Computed values

Fe₃V (Pm3̄m, cubic), uniaxial strain ∥ [111]: +0.5%; LDA (remark: doubtful); total magnetic moment per atom: 0.8 Bohr magnetons per atom
AsClSe (C2/m, monoclinic), at 4 GPa; optB88-vdW; cell volume per atom: 23 A^3/atom
InGa2AlSb4 (P-42m), +1% biaxial strain in the (001) plane; HSE06 (remark: without LO-TO splitting); highest-frequency Γ mode without LO–TO splitting: 308 cm⁻¹
C₄HfV₃ (Pm3̄m, cubic); LDA; bulk modulus B: 308 GPa
CrRh₄ (I4/mmm, tetragonal); LDA; E_form: 0.0 eV/atom
L12 HfPt₃, under biaxial strain of -0.75% in the (001) plane; HSE06; DOS within ~0.2 eV of EF: 0.048 states/eV per atom; strain-induced change in total energy: 2.164 meV atom⁻¹; average in-plane normal stress (+ tensile, − compressive): -2.899 GPa
Ru₃W₅ (Pm, monoclinic); PBEsol+DMFT; calculated band gap: 0.0 eV
PtZn₃ (P4/mmm, tetragonal); PET-OMAD-S (machine-learned potential) (remark: doubtful: it relaxed to a cell whose proportions differ from the given one's by over 8%); highest zone-center phonon frequency of the computed cell: 194.9 cm⁻¹
Ta₃Te (Pm3̄n, cubic); HSE06 (remark: doubtful: it includes the strain energy of another functional's geometry); E_form: 0.0 eV/atom
In3Ga2AlN6 (P3m1); GGA-PBEsol; bulk modulus B: 157 GPa
Al₂Se₂Te (I4₁md, tetragonal), uniaxial strain ∥ [100]: -3%; PBE0; calculated band gap: 3.9 eV
OP₂Zr₂ (C2/m, monoclinic), under biaxial strain of -1% in the (100) plane; r2SCAN+SOC; cell volume per atom: 19 A^3/atom
CoFe₂Ir₆ (P3̄1m, trigonal); LDA; calculated band gap: 0.0 eV
CsI₂Rb (P4/mmm, tetragonal); GGA-PBEsol (remark: doubtful); directionally averaged hole effective mass (harmonic mean): 0.844 mₑ
Ag₂SiTe₃ (C2/c, monoclinic); r²SCAN; calculated band gap: 0.2 eV
Ge₃S₅Se (Cm, monoclinic), under biaxial strain of +2% in the (001) plane; rVV10; strain-induced change in total energy: 3.563 meV atom⁻¹; average in-plane normal stress (+ tensile, − compressive): 1.289 GPa
AlInSi2S6 (Cm); rVV10; cell volume per atom: 22 A^3/atom
beta-MoSi2 (P6222); r²SCAN (remark: without LO-TO splitting); highest-frequency Γ mode without LO–TO splitting: 419 cm⁻¹ [observed: MoSi2 (I4/mmm): highest zone-centre phonon = 440 cm⁻¹ (Raman scattering)]
Br₂H₅N (Imm2, orthorhombic), using the H₅NCl₂ cell parameters; rVV10; lowest optical phonon frequency at Γ (imaginary shown as negative): 69.97 cm⁻¹
InTe (R3̄m, rhombohedral), under biaxial strain of -2.4% in the (0001) plane; r2SCAN+D3(BJ); εzz (z normal to the (0001) plane): 1.534 %
CdTe₄Zn₃ (Pm, monoclinic); GGA-PBEsol; E_form: -0.4 eV/atom
Al₅In₃P₆Sb₂ (R3m, rhombohedral); LDA (remark: doubtful: it includes the strain energy of another functional's geometry); E_form: -0.3 eV/atom
TaNb2N3 (Imm2); r²SCAN; D_calc: 10.44 g cm⁻³; mean nearest-neighbour distance: 2.218 Å; cell parameter a: 2.903 Å; unit-cell parameter b: 2.903 Å; unit cell dimension c: 30.86 Å; mean N-site bond distance (CN = 6): 2.232 Å
AgPd (P4/mmm), 3 + 3 superlattice; LDA; calculated band gap: 0.0 eV
SSb₂Se₂ (Pnnm, orthorhombic); GGA-PBEsol; D_calc: 5.504 g cm⁻³; mean nearest-neighbour distance: 2.767 Å; cell parameter a: 5.716 Å; unit-cell parameter b: 11.68 Å; unit cell dimension c: 3.919 Å; mean Sb-site bond distance (CN = 6): 2.803 Å
N₄Ti₃ (R3̄m, rhombohedral), using the Hf₃N₄ cell parameters; r²SCAN (remark: without LO-TO splitting); highest-frequency Γ mode without LO–TO splitting: 565 cm⁻¹
AgAuIn2 (Amm2), on the lattice of AgZnIn2; GGA-PBEsol (remark: doubtful); Fermi-surface average of vF: 11.37 10⁵ m/s
Cu5Si (P-62m), -1% uniaxial strain along [11-20]; GGA-PBEsol; lowest optical phonon frequency at Γ (imaginary shown as negative): 120.3 cm⁻¹
CdS (P3₁21, trigonal); r²SCAN; cell volume per atom: 23 A^3/atom [observed: CdS (F-43m): volume = 24.81 Å³/atom (diffraction)]
LaYCo2Ge2Si4 (Amm2); SevenNet-l3i5 (machine-learned potential); arithmetic mean of the Voigt and Reuss shear moduli: 33.65 GPa; Young's modulus (Voigt–Reuss–Hill average): 91.92 GPa; νH: 0.366; polycrystalline longitudinal sound velocity: 5.204 km s⁻¹; polycrystalline transverse sound velocity: 2.393 km s⁻¹; Debye characteristic temperature from elastic data: 311.9 K
Hf₂N₂Te (Immm, orthorhombic); WC (remark: doubtful); effective mass of electrons: 0.33 mₑ
Al₂Cu₃Ni (P3̄m1, trigonal); PBEsol+DMFT; highest long-lived on-site d-electron moment in the paramagnetic (PM) phase: 0.235 Bohr magnetons; max. d-shell μ_inst: 1.005 Bohr magnetons; mass enhancement factor: 1.531